First-principles data

| Crystal | Space group | System | Theory | Mean atomic volume [A^3/atom] | observed |
|---|---|---|---|---|---|
| ordered Mg0.5Zn0.5O | No. 8 | +1.2% strain applied along the [010] axis | DFT-PBEsol | 11.9 | - |
| NbO2 | No. 225 | pressurized to 6 GPa | DFT-r2SCAN | 10.0 | NbO2 (I41/a) at ambient pressure: volume = 11.72 Å³/atom (diffraction) |
| orthorhombic MgSiN2 | - | +2% strain applied along the [100] axis | DFT-PBE | 10.9 | - |
| ZrTi2CrC4 | C2/m | -0.5% biaxial strain in the (001) plane | DFT-PBEsol | 10.1 | - |
| TaNb4N5 | Amm2 | +1.5% biaxial strain in the (001) plane | DFT-r2SCAN | 11.1 | - |
| ZnSnO2 | P4/nmm | - | r²SCAN+rVV10 | 14.4 | - |
| ordered Mo0.5W0.5S2 | No. 187 | (0001)-plane biaxial strain: +0.5% | PET-OMat-S+D3(BJ) (machine-learned potential) | 17.7 | - |
| tetragonal perovskite PbVO3 | - | (110)-plane biaxial strain: +0.8% | DFT-PBEsol | 13.5 | unstrained PbVO3 (P4mm): volume = 13.45 Å³/atom (90 K, diffraction) |
| ordered Ge0.5Si0.5O2 | No. 65 | - | PW91 | 8.9 | - |
| B4SbP3 | No. 215 | (110)-plane biaxial strain: +2% | PET-OMat-S (machine-learned potential) | 13.7 | - |
| Co3AgCuIn | No. 156 | - | DFT-PBEsol | 13.1 | - |
| rock-salt YAs | No. 225 | - | AM05 | 23.8 | volume = 24.21 Å³/atom (diffraction) |